{"formula": "La-123 (LaBCO)", "xc": "DFT-PBEsol", "formation enthalpy [eV per atom]": -1.89}
{"formula": "Pb3HfTi2O9", "sg": "Cmmm, #65", "case": "at 8 GPa", "xc": "DFT-PBE", "calculated bandgap [eV]": 2.05}
{"formula": "cubic trisodium bismuthide", "xc": "DFT-PBE", "bulk modulus B0 [GPa]": 19}
{"formula": "4H-metallic silver", "xc": "DFT-PBEsol", "D(E) averaged from about 0.2 eV below to about 0.2 eV above EF [states/eV per atom]": 0.273}
{"formula": "Sr2SnHfO6", "sg": "P4/mmm", "xc": "SevenNet-0 (machine-learned potential)", "formation enthalpy [eV per atom]": -2.82}
{"formula": "ordered CdS0.25Se0.5Te0.25", "sg": "Pm, #6", "case": "-1.5% uniaxial strain along [010]", "xc": "DFT-PBE", "distance from tellurium to the furthest atom in its first coordination sphere [Å]": 2.842, "average lateral strain [%]": 0.504}
{"formula": "ordered Sn0.125Si0.875C", "sg": "R3m, #160", "case": "-1% uniaxial strain along [11-20]", "xc": "DFT-PBE", "calculated direct band gap [eV]": 1.990}
{"formula": "Pb3SSeTe", "sg": "I4mm, #107", "xc": "DFT-PBE", "hole effective mass mh* harmonically averaged over directions [m0]": 0.224}
{"formula": "ordered W0.5Mo0.5SSe", "sg": "P-6m2, #187", "xc": "GFN1-xTB (tight binding)", "C13 [GPa]": 12.00, "C33 [GPa]": 78.57, "C44 [GPa]": 9.44, "VRH Poisson's ratio": 0.266}
{"formula": "GeSc4Te7", "sg": "P-3m1, #164", "xc": "rev-vdW-DF2", "volume per atom [Å³/atom]": 29.2}
{"formula": "O3-NaNiO2", "sg": "R-3m", "case": "at 5 GPa", "xc": "DFT-PBE", "D(E) averaged from about 0.2 eV below to about 0.2 eV above EF [states/eV per atom]": 0.566, "avg. Fermi velocity vF [10⁵ m/s]": 1.324, "spin polarization near the Fermi level [%]": 99.97, "maximum spin magnetic moment on a single atom [μ_B]": 0.756, "observed": "NaNiO2 (monoclinic Jahn-Teller distorted layered structure, C2/m) at ambient pressure: ordered moment = 1 μB (powder, for Ni, neutron diffraction)"}
{"formula": "SiO2", "sg": "Pccn", "case": "+3% biaxial strain in the (100) plane", "xc": "DFT-r2SCAN", "calculated bandgap [eV]": 6.08, "observed": "unstrained SiO2 (phase not stated): band gap = 8.95 eV"}
{"formula": "stannite-type copper zinc tin selenide", "case": "-3% uniaxial strain along [001], other dimensions held", "xc": "DFT (LDA)", "energy difference ΔE with respect to the unstrained lattice [meV per atom]": 6.142, "uniaxial stress (tension positive) [GPa]": -2.996}
{"formula": "HfGeSi2O8", "sg": "I-4m2, #119", "case": "on the lattice of HfZrSi2O8", "xc": "DFT-PBE", "calculated direct band gap [eV]": 0.855}
{"formula": "RuCo3Ni", "sg": "R3m", "case": "on the lattice of FeCo3Ni", "xc": "DFT-r2SCAN", "magnetic moment per atom [μB/atom]": 1.25}
{"formula": "In2GaTe3", "case": "sheet, on the lattice of In2GaSe3", "xc": "HSE06@PBE", "calculated bandgap [eV]": 1.44}
{"formula": "willemite-II trisilicon tetranitride", "sg": "I-43d, #220", "case": "+2% uniaxial strain along [001]", "xc": "PBE0@PBE", "calculated bandgap [eV]": 6.21, "observed": "unstrained Si3N4 (amorphous): band gap = 5.0 eV (298 K)"}
{"formula": "TiTaC2", "sg": "P4/mmm, #123", "case": "+1% uniaxial strain along [100]", "xc": "DFT-r2SCAN", "volume per atom [Å³/atom]": 10.8}
{"formula": "Ag3Bi2SbO6", "sg": "P-3m1, #164", "xc": "SevenNet-l3i5 (machine-learned potential)", "volume per atom [Å³/atom]": 15.8}
{"formula": "ordered Sc0.5In0.5N", "sg": "R-3m, #166", "case": "+0.8% uniaxial strain along [0001]", "xc": "DFT-PBEsol", "volume per atom [Å³/atom]": 11.9}
{"formula": "rock-salt titanium(III) nitride", "case": "at 3 GPa", "xc": "DFT-PBEsol", "unit-cell edge length a [Å]": 4.191, "ρ [g/cm3]": 5.583, "avg. NN distance rNN [Å]": 2.095, "d_min(N–first shell) [Å]": 2.095, "distance from nitrogen to the furthest atom in its first coordination sphere [Å]": 2.095, "relative volume change [%]": -0.966, "observed": "TiN (face-centred cubic, Fm-3m) at ambient pressure: density = 5.43 g/cm³; TiN (rock-salt, Fm-3m) at ambient pressure: a = 4.242 Å (relaxed)"}
{"formula": "MgLa2TiO6", "sg": "P4/mmm", "xc": "DFT-PBEsol", "volume per atom [Å³/atom]": 11.8, "observed": "MgLa2TiO6 (P21/c): volume = 12.10 Å³/atom (diffraction)"}
{"formula": "Nb4VSe8", "sg": "P63/mmc", "xc": "DFT-HSE06", "calculated bandgap [eV]": 0.00}
{"formula": "Hg4GeS6", "sg": "Cc, #9", "case": "+0.75% biaxial strain in the (001) plane", "xc": "PET-OMAD-S+D3(BJ) (machine-learned potential)", "energy difference ΔE with respect to the unstrained lattice [meV per atom]": 0.550, "average in-plane stress (σxx + σyy)/2 (tensile > 0) [GPa]": 0.537}